Calculated properties

SrZnO2 (strontium zincate) in #166 was studied in DSH, where its calculated lowest direct band-gap energy E_dir equals 5.860 eV. In the lab, SrZnO2 (Pnma) shows a band gap of 3.95 eV (nanostructure, optical absorption edge).

Sn7C6Si in #160 was studied in PET-MAD-S 1.6 (machine-learned potential), where its frequency of the lowest Γ-point optical mode (negative values denote imaginary frequencies) equals -260.2 cm⁻¹.

Within revTPSS, HfZr3O8 in #12 is found to have a harmonic mean of the directional hole effective masses of 1.915 m₀.

Within r2SCAN, KAgHgS2 in C2/m (remark: doubtful) is found to have a harmonic mean of the directional hole effective masses of 0.336 m₀.

Within HSE06, Ba2Pd4AuBi3 in #115 is found to have a DOS within ~0.2 eV of E_F of 0.394 states/eV per atom.

NaCaSbCl6 in #149 was studied in r2SCAN, where its CBM effective mass equals 1.23 m₀.

CaCePd2As2 in P-3m1 was studied in r2SCAN (remark: doubtful: the average over energy may be far from the value at the Fermi level itself, and can even change the other way), where its DOS within ~0.2 eV of E_F equals 1.956 states/eV per atom.

Within PBEsol, Ir4Cu3Al in I4/mmm is found to have a frequency of the lowest Γ-point optical mode (negative values denote imaginary frequencies) of 71.77 cm⁻¹.